DFT results

At the HSE level, Zn8BeAs6 (space group P2_1, no. 4) shows a computed band gap of 0.7 eV. At the r2SCAN+rVV10 level, CaGeSBr (space group P-3m1, no. 164) shows an energy of formation of -1.5 eV per atom. According to GGA-PBEsol, Fe5OsBe4Si6 (space group P4/mmm) has a bulk modulus of 232 GPa. According to r2SCANh, SnCdK2TeSeS2 (space group P1, no. 1) has a volume of 29 Å³ per atom. According to r²SCAN, MnTa3 (space group P4/mmm, no. 123) has a density of 15.36 g/cm³, a cohesive energy of 6.79 eV/atom and a states at Fermi level of 0.608 per eV per atom. In the lab, Al0.5Ga1.5O3 (alloy, monoclinic beta, C2/m) shows a band gap of 5.15 eV (film, XPS energy loss onset). According to HSE, Ga3AlO6 (space group R-3) has a computed band gap of 5.3 eV. At the phonons alone in r2SCAN, at 300 K level, Sc6C2O2N (space group C2/m, no. 12) (spin-orbit: if heavy) shows a phonon-limited resistivity at 300 K of 20.05 μΩ cm and a mean free path of electrons at 300 K in r2SCAN, with any correction for spin-orbit coupling of 15.2 nm. At the r²SCAN level, Cu4Ge(110) surface (space group I4/m, no. 87) shows a work function of 4.7 eV. According to r2SCAN+U, Mn2SrO3 (space group Cmc2_1, no. 36) has a net moment of 0.0 μB per atom. According to Boltzmann equation in PET-MAD, on a structure that the potential relaxed and DFT didn't, Cu2CdTiTe4 (space group P-42m) (temperature: 300) has a share of the lattice thermal conductivity that is tunnelling between modes at 300 K by the Boltzmann equation in a learned potential of 4.15 %, a share of the heat-carrying phonons' scattering that is by four-phonon collisions at 300 K by the Boltzmann equation in a learned potential of 22.1 %, a free path beyond which half of the heat is carried at 300 K by the Boltzmann equation in a learned potential of 51.2 nm, a lattice thermal conductivity along a at 300 K by the Boltzmann equation in a learned potential of 1.69 W/(m K), a lattice thermal conductivity along b at 300 K by the Boltzmann equation in a learned potential of 1.69 W/(m K) and a lattice thermal conductivity along c at 300 K by the Boltzmann equation in a learned potential of 0.46 W/(m K). According to r²SCAN, Sc2TeSe (space group R3m) has a density of 5.43 g/cm³, an energy above competing phases of 43 meV/atom, a cohesive energy of 4.78 eV/atom and a states at Fermi level of 0.12 per eV per atom. According to r2SCAN+rVV10, the (0001) surface of LiGaGe2Si5As2 (space group P31m) has a surface energy of 0.5 J/m². At the r²SCAN level, AgSe (space group F-43m, no. 216) shows a volume of 26 Å³ per atom. According to r2SCAN+rVV10, AlMg2LiO4 (space group Cmmm, no. 65) has a bulk modulus of 167 GPa. According to GGA-PBEsol, Fe2ThSi2 (space group I4/mmm, no. 139) has a net moment of 0.0 μB per atom. According to r²SCAN, WHo6N6F6(10-11) surface (space group R-3, no. 148) has a surface energy of 1.1 J/m².